Calculated properties

KBiO₂ in C2/c, +2% biaxial strain in the (010) plane by LDA (remark: doubtful: it relaxed to a cell whose proportions differ from the given one's by over 8%) -> volume per atom 17.6 A^3/atom [experiment: unstrained KBiO2 (C2/c): volume 18.92 Å³/atom (diffraction)]
Ca₃NSb in P6₃/mmc by HSE06 -> volume per atom 24.2 A^3/atom [experiment: Ca3NSb (Pm-3m): volume 22.87 Å³/atom (diffraction)]
Zr₄Pt₃NiGe₄ in R3m by PBEsol -> volume per atom 18.6 A^3/atom
BeAg₂TiS₄ in I4̄2m, -2% uniaxial strain along [100] by PBEsol -> volume per atom 19.4 A^3/atom
Ti₃In in Pm3̄m by PET-OMAD-S (machine-learned potential) -> volume per atom 17.4 A^3/atom
HfZrMoPt in P4mm by SevenNet-0 (machine-learned potential) -> volume per atom 18.7 A^3/atom
Sc2GaN3 in C2/m by PET-OMAD-S (machine-learned potential) -> volume per atom 10.6 A^3/atom
PdPt₇Ge₂ in Cm by r2SCAN+rVV10 -> volume per atom 15.9 A^3/atom
RuRh₄Ga₅ in P4/mmm by HSEsol -> volume per atom 13.1 A^3/atom
ScAuAg₂ in P4mm by SevenNet-0 (machine-learned potential) -> volume per atom 19.0 A^3/atom
Au2AgCuIn2 in P-4m2 by PBEsol -> volume per atom 20.5 A^3/atom
LuWO₄ in P2/c, +1.6% biaxial strain in the (010) plane by BEEF-vdW -> volume per atom 12.6 A^3/atom
GaPO4 in I-4 by r2SCAN -> volume per atom 14.9 A^3/atom [experiment: GaPO4 (P3121): volume 12.74 Å³/atom (293 K, diffraction)]
NbNi2Si2 in Fmmm by r2SCAN -> volume per atom 12.8 A^3/atom
Mg₃Cd₂Se₅ in R3̄m by SOGGA -> volume per atom 20.9 A^3/atom
L12 Pt₃Al, +1.6% biaxial strain in the (110) plane by r2SCAN-L -> volume per atom 15.3 A^3/atom